Computed values

Q: What does HSE06 hybrid DFT give for hexagonal CuSbTe2 (copper antimony ditelluride) (P63mc)?
A: The calculated E_gap is 0.75 eV.

Task: estimate the r2SCAN+rVV10 result for orthorhombic AlOCl (aluminum oxychloride) (Pmmn).
Answer: ΔHf -2.69 eV per atom
When it is measured, the formation enthalpy is -794.8 kJ/mol (powder, 298 K, solution calorimetry).

Q: What does HSE06 hybrid DFT give for AgCuI2 (P3m1)?
A: The calculated E_gap is 2.16 eV.

Task: estimate the PET-MAD, on a structure that it relaxed and DFT didn't result for a (110) slab of cubic PaPd2Sn (Fm-3m).
Answer: adsorption energy of atomic hydrogen with the structure optimized and evaluated by a machine-learning potential -0.46 eV

Q: What does our DFT code (PBEsol) give for GaN: the GaN(10−10) surface with 2 N and 4 H added, structure 0ce133?
A: The energy relative to the starting structure is 0.51 eV.

Task: estimate the HSE06 hybrid DFT result for monoclinic BaGeCl4 (P21).
Answer: calculated minimum direct band gap 4.72 eV

Q: What does band alignment in G0W0 (on r2SCAN's bands) give for a (100) slab of cubic Cu4TiS4 (P-43m)?
A: The G₀W₀ ionisation potential (IP) is 5.42 eV and the EA (G0W0) is 3.42 eV.

Q: What does r2SCAN meta-GGA give for rhombohedral Ti2Ta2Al2C5 (R-3m)?
A: The net magnetization is 0.00 Bohr magnetons per atom.

Q: What does HSE06 configuration-coordinate curves give for Sr incorporated in a 10-nanometer Ga18In18N36 film?
A: The nonradiative electron capture barrier is 0.0529 eV.

Q: What does r2SCAN meta-GGA give for SiO2: α-quartz with 1 B and 2 N added, and 1 O and 1 Si removed, structure 080148?
A: The energy relative to the starting structure is -1.69 eV.

Task: estimate the r2SCAN meta-GGA result for tetragonal Ca3Pd4Si4 (I4/mmm).
Answer: density 5.23 g cm⁻³, decomposition energy (negative if stable) 71 meV per atom, cohesive energy Ec 4.52 eV per atom and total DOS at the Fermi energy 0.45 per eV per atom

Q: What does r2SCAN+rVV10 give for rhombohedral CsGeF3 (R3m)?
A: The net magnetization is 0.00 Bohr magnetons per atom.

Q: What does DFT (PBE) give for AcPdBiTe (P4/nmm)?
A: The density is 9.71 g cm⁻³, the decomposition energy (negative if stable) is 82 meV per atom, the cohesive energy Ec is 4.01 eV per atom and the total DOS at the Fermi energy is 0.31 per eV per atom.

Q: What does VASP (PBE) give for the Si-polar (111) surface of zinc-blende SiC with CN at two-thirds of the sites and bromine at the rest (remark: counted from the hydrogen-terminated face)?
A: The surface stress change is -4.38 N/m.

Task: estimate the DFT code (PBEsol) result for Ge: germanium with 2 N and 1 Si added, in charge state +2, structure 9b9d8d.
Answer: energy relative to the starting structure -3.61 eV

Q: What does r2SCAN meta-GGA give for CsBr2F (P-6m2)?
A: The high-frequency dielectric constant ε∞ (r2SCAN) is 2.90.

Q: What does DFT (PBEsol) give for orthorhombic TaRuAs (Pnma)?
A: The ΔHf is -0.44 eV per atom.

Q: What does HSE06 hybrid DFT give for orthorhombic Ag3PS4 (silver thiophosphate) (Pmn21)?
A: The calculated minimum direct band gap is 2.25 eV.
Experimentally, it has a band gap of 2.43 eV (powder, diffuse reflectance).

Q: What does PET-MAD corrected by r2SCAN, by classical dynamics give for monoclinic K2Bi3F11 (Cm) (element: F, temperature: 800, vacancies: 0)?
A: The log₁₀ of the MD-simulated 800 K F self-diffusivity D* (defect-free lattice, DFT-corrected machine-learning potential, may be an upper limit) is -5.17 cm²/s, the logarithm of the fluorine ion conductivity (or its upper limit) in the pristine crystal at 800 K is 0.10 log₁₀ of S/cm and the activation energy of fluorine self-diffusion in the defect-free crystal from molecular dynamics with a DFT-corrected interatomic potential is 0.37 eV.

Q: What does r2SCAN meta-GGA give for orthorhombic SrMgSi (Pnma)?
A: The density is 3.07 g cm⁻³, the decomposition energy (negative if stable) is 13 meV per atom and the cohesive energy Ec is 3.19 eV per atom.

Q: What does learned potential, on a structure that it relaxed and DFT didn't give for a (010) slab of orthorhombic RhCu2Be2 (Cmmm)?
A: The adsorption energy of atomic hydrogen with the structure optimized and evaluated by a machine-learning potential is -0.66 eV, the adsorption energy of atomic nitrogen with the structure optimized and evaluated by a machine-learning potential is -1.31 eV and the MLIP adsorption energy difference (H minus N) at MLIP-optimized geometries is 0.65 eV.

Q: What does r2SCAN+U, scaled to measurement give for orthorhombic Na2ZnSi2O6 (Fdd2) (ion: Mn2+)?
A: The Eem(Mn²⁺) from r²SCAN+U is 2.20 eV.

Q: What does r2SCAN meta-GGA give for orthorhombic CaMgSi (calcium magnesium silicide) (Pnma)?
A: The ΔHf is -0.51 eV per atom.

Q: What does r2SCAN meta-GGA give for tetragonal LiBeN (P4/nmm)?
A: The net magnetization is 0.00 Bohr magnetons per atom.

Task: estimate the HSE06 hybrid DFT result for AuCl (I41/amd).
Answer: calculated E_gap 2.14 eV

Task: estimate the DFT code (PBEsol) result for Si: the Si(001) surface with 1 As, 1 P and 4 H added, structure 2d3df6.
Answer: energy relative to the starting structure -4.08 eV

Q: What does effective-mass theory with HSE06 parameters and dopant level give for Mg-doped GaP (1.2×10¹⁶ cm⁻³) under +0.44% strain (remark: the next with an even envelope)?
A: The energy splitting to the next level is 25.4 meV.

Q: What does r2SCAN meta-GGA give for a (331) slab of cubic Y2NiCu (Fm-3m) (spin-restricted)?
A: The γ_surf is 1.25 J/m2.

Task: estimate the r2SCAN meta-GGA result for monoclinic In4TiGe3O14 (P21).
Answer: density 6.69 g cm⁻³ and cohesive energy Ec 5.01 eV per atom

Task: estimate the r2SCAN+D4 result for 2H-cadmium iodide (P-3m1).
Answer: net magnetization 0.00 Bohr magnetons per atom

Task: estimate the r2SCAN+U result for triclinic Mg2MnSbO6 (P1).
Answer: net magnetization 0.00 Bohr magnetons per atom

Q: What does r2SCAN meta-GGA give for the (12-1) surface of Nd2MgTiO6 (P21/m) (remark: 4f levels left out)?
A: The IP is 5.90 eV.